Calculated properties

compound  space group  case  theory  remark  result  lab value
Cs3LiCu2Te2S  Cmcm  Ni on Cu's site  r2SCAN, against HSE06's band edges  -  donor CTL below the CB minimum 2.34 eV; acceptor transition level relative to the valence band maximum 2.08 eV; depth ΔE of the deepest defect level from the closer of Ec and Ev 0.67 eV; photon energy ħω_max at the maximum of the defect emission band 1.65 eV; classical carrier capture barrier ΔEb 1.59 eV  -
triclinic ZrMo3Co3NiSi4  P1  -  r²SCAN  -  K0 238 GPa  -
YHf2N4  I-42d  -  r²SCAN  -  ρ 10.29 g/cm³; E_hull (compound itself excluded from the hull) 284 meV atom⁻¹; cohesive energy 6.69 eV/atom; DOS at the Fermi level 0.29 per eV per atom  -
tetragonal Mn2GeO6  P42/mnm  -  HSE  -  calculated energy band gap 2.23 eV  -
triclinic CsAlAs2Se4S  P1  -  r²SCAN  -  ρ 3.92 g/cm³; cohesive energy 3.26 eV/atom  -
monoclinic In3SbAsP  Cm  -  HSE  -  calculated energy band gap 0.44 eV  -
triclinic Ba7Sr6Hg(O2)14(032)  P-1  -  r²SCAN  -  surface energy per unit area 0.31 J/m^2  -
Mg5Ti2Nb2C3O6  P-3m1  -  r²SCAN  -  G 146 GPa; elastic modulus 353 GPa  -
cubic Ba2Ta2O7  Fd-3m  -  r²SCAN  -  average volume per atom 14.7 Å3/atom  -
GeAs  C2/m  -  r²SCAN  -  average volume per atom 27.0 Å3/atom  -
tetragonal NaCaMgZrCo3Si3  P4/nmm  -  GGA-PBEsol  -  electrical resistivity of a square nanowire 8 nm wide at 300 K 45.8 micro-ohm cm  -
rhombohedral Zr2W3Os(11-20)  R-3m  -  r²SCAN  -  surface energy per unit area 3.01 J/m^2  -
tetragonal Rb3Li2GaMo4O16  I-42d  -  r2SCAN+U  -  average volume per atom 16.0 Å3/atom  volume = 16.09 Å³/atom (296 K, diffraction)
monoclinic Si9O4N6  P21  -  r²SCAN  -  net magnetization 0.00 μB per atom  -
tetragonal NaMg2Nb3WRu  P4/nmm  -  r²SCAN  -  ρ 6.71 g/cm³; cohesive energy 4.85 eV/atom; DOS at the Fermi level 0.636 per eV per atom  -
trigonal Ti24Ge5N21  P-3m1  -  GGA-PBEsol  -  formation enthalpy -1.69 eV/atom  -
trigonal Ir2ZnAl2  P-3m1  -  r²SCAN  -  K0 181 GPa  -
orthorhombic MnCo5Pt4  Cmcm  -  r²SCAN  -  average volume per atom 13.2 Å3/atom  -
monoclinic Li2PbW2TeO12  P2/c  -  r2SCAN+U  -  G 53 GPa; elastic modulus 136 GPa  -
tetragonal Ru5OsAl7  I4mm  -  r2SCAN, from the Fermi surface  -  ⟨ωp⟩ 5.60 eV  -
orthorhombic LiCdTeCl  I212121  -  r2SCAN+rVV10  -  ρ 4.31 g/cm³; E_hull (compound itself excluded from the hull) 199 meV atom⁻¹; cohesive energy 2.81 eV/atom  -
orthorhombic Y4ZrNi25  Cmmm  -  r²SCAN  -  K0 170 GPa  -
hexagonal Hf2BBi  P63/mmc  -  r2SCAN+rVV10  -  G 64 GPa; elastic modulus 163 GPa  -
monoclinic SrAgTiTaO6  P21  treated as non-magnetic  r²SCAN  -  average volume per atom 12.1 Å3/atom  -
NaBaLaSiO5  Ima2  -  r²SCAN  -  net magnetization 0.00 μB per atom  -
tetragonal SnGeSi2(114)  I-42d  -  r²SCAN  may be polar  surface energy per unit area 1.18 J/m^2  -
AcNb3O9  Pna21  -  r²SCAN  -  ρ 6.64 g/cm³; E_hull (compound itself excluded from the hull) -11 meV atom⁻¹; cohesive energy 6.87 eV/atom  -
triclinic CeTi14Sn4TcO40  P1  -  r²SCAN  -  largest atom-resolved magnetic moment 1.69 Bohr magnetons; magnetization 0.00 T; energy of the lowest non-ferromagnetic order relative to the ferromagnetic state -4 meV per magnetic atom  -
CeNiGe3  I4mm  (112) surface  LDA  -  surface energy per unit area 1.10 J/m^2  -
monoclinic Ti3Ru6AlSi2(22-1)  C2/m  -  r²SCAN  -  surface energy per unit area 2.82 J/m^2  -
LaMg2TaO6  Pc  -  r²SCAN  -  formation enthalpy -3.23 eV/atom  -
tetragonal TaBO4  I41/a  -  HSE  -  calculated minimum direct band gap 4.90 eV; calculated electronic band gap Eg with SOC included 4.72 eV  -